At the r2SCAN level, ordered Mg0.5Cd0.5Te0.5S0.5 [Pm] shows an average volume per atom of 29 A^3/atom.
At the r2SCAN level, ordered K0.5Na0.5PbBr3 [R3] (+2.4% strain applied along the [1-100] axis) shows a cell parameter along the c axis of 20.39 angstrom, a D_calc of 4.382 g/cm^3, a mean NN distance of 3.033 angstrom, a smallest first-neighbour distance of lead of 3.006 angstrom, a d_max from Pb to its first coordination shell of 3.078 angstrom and a mean lateral strain ε_lat of -0.976 %.
At the r2SCAN level, ordered Cd0.2Zn0.8S0.8Se0.2 [R3m] (remark: doubtful) shows a κl,avg (300 K) of 6.593 W m-1 K-1, a lattice thermal conductivity parallel to c (300 K) of 4.045 W m-1 K-1 and a direction-averaged lattice contribution to the thermal conductivity at 300 K with every element isotopically pure of 6.804 W m-1 K-1.
According to PBEsol, Cs4AuCuAs2 [C2/m] (at 8 GPa) (remark: without LO-TO splitting) has an ω_max(Γ) of 305 1/cm.
At the HSE06 level, Ge3SeTe2 [P3m1] (+2.4% biaxial strain in the (0001) plane) shows an average volume per atom of 27 A^3/atom.
According to HSE06, AuCs2Cl [R3m] has an average volume per atom of 47 A^3/atom.
At the WC level, Zr3MgAs [Pm-3m] shows a frequency of the lowest Γ-point optical mode (negative values denote imaginary frequencies) of -74.72 1/cm.
At the SCAN+rVV10 level, YTeI [Pmmn] (remark: doubtful) shows a hole effective mass mh* harmonically averaged over directions of 0.457 m0.
At the HSE06 level, PbYO2Cl [I4mm] (constrained to the LaPbO2Cl lattice) shows a calculated Eg (direct) of 4.136 eV.
According to HISS+SOC, Ca3PBrI2 [Pm] has a calculated Eg (direct) of 3.333 eV.
According to HSE06, FeVO4 [F222] has an E_f of -2.0 eV per atom. When FeVO4 (P-1) is measured, the formation enthalpy is -277.72 kcal/mol (298 K).
At the PBEsol level, Co2Mo [Immm] ((001) in-plane biaxial strain of +3%) (remark: without LO-TO splitting) shows an ω_max(Γ) of 237 1/cm.
According to PBEsol, Ni2Al2Ge [P-3m1] has a calculated Eg of 0.0 eV.
At the r²SCAN+D4 level, K2AsOF5 [I4mm] shows a max. Γ phonon freq. (computed cell) of 876.0 1/cm.
According to r2SCAN, MgPSe [Pmn2_1] has a D_calc of 3.526 g/cm^3, a mean NN distance of 2.342 angstrom, an a-axis lattice constant of 3.474 angstrom, a unit cell dimension b of 5.497 angstrom, a cell parameter along the c axis of 6.623 angstrom and an average of the 6 shortest interatomic distances from the Mg site of 2.702 angstrom.
At the PBEsol level, Cu2NiSc3 [Cmmm] (pressure: 2 GPa) (remark: without LO-TO splitting) shows an ω_max(Γ) of 247 1/cm.
According to DD-RSH-CAM, ordered In0.5Al0.5P [P-4m2] has a calculated Eg of 2.3 eV. Experimentally, In0.5Al0.5P (zincblende random alloy, F-43m) has a smallest direct gap of 2.6 eV (film, low-temperature optical absorption).
At the LDA level, ZnTiSc2N [P4/mmm] shows an average volume per atom of 15 A^3/atom.
At the M06-SX level, In3PS3 [Cm] shows a calculated Eg (direct) of 1.790 eV.
According to HSE06, SnTi4CdC2 [P-6m2] has a density of states within about 0.2 eV of the Fermi energy of 0.274 states/eV per atom.
At the LAK level, GaBNP [P3m1] (-2.4% biaxial strain in the (0001) plane) shows a me* of 0.24 m0.
At the PBEsol level, ScYB4 [Pmma] ((2+2) SL) shows a K0 of 184 GPa.
At the rVV10 level, ZrTe2S6 [C2/m] (remark: without LO-TO splitting) shows an ω_max(Γ) of 296 1/cm.
According to optB88-vdW, Ag2AsS3 [Imm2] (-3% biaxial strain in the (100) plane) has an average in-plane stress (σxx + σyy)/2 (tensile > 0) of -1.805 GPa.
At the PET-OMat-S (machine-learned potential) level, PbCo2LaSi [I4mm] (remark: without LO-TO splitting) shows an ω_max(Γ) of 389 1/cm.
At the HSE03 level, CeLiS2 [R-3m] shows a highest spin magnetic moment among all atomic sites of 0.980 μ_B.
According to r²SCAN+D4, Cd2Mg2CsAs3 [Pmmm] has a calculated Eg (direct) of 1.063 eV.
According to LDA, SnLiSb [P3m1] has an average volume per atom of 25 A^3/atom.
At the PET-OMat-S (machine-learned potential) level, Al3Ga3As4Sb2 [Cm] shows an E_f of -0.3 eV per atom.
At the PBEsol+DMFT level, RhLiAg2H6 [P-3m1] shows a largest local d moment surviving at long times in the paramagnet of 0.000 μ_B and a maximum instantaneous local moment of a d shell of 1.071 μ_B.
At the HISS+SOC level, Al4NiLaGe2 [R-3m] shows an average volume per atom of 19 A^3/atom.
At the PBEsol level, Ga6N2Sb3As [P1] shows a density of states within about 0.4 eV of the Fermi energy of 0.129 states/eV per atom, a Voigt–Reuss–Hill shear modulus of 38.72 GPa, a VRH Young's modulus of 98.56 GPa, a max. Γ phonon freq. (computed cell) of 583.5 1/cm, a ΔE_mix vs. Imm2 Ga3NAs2 and Imm2 Ga3NSb2 of 13.91 meV atom⁻¹ and a Poisson's ratio (Hill) of 0.273.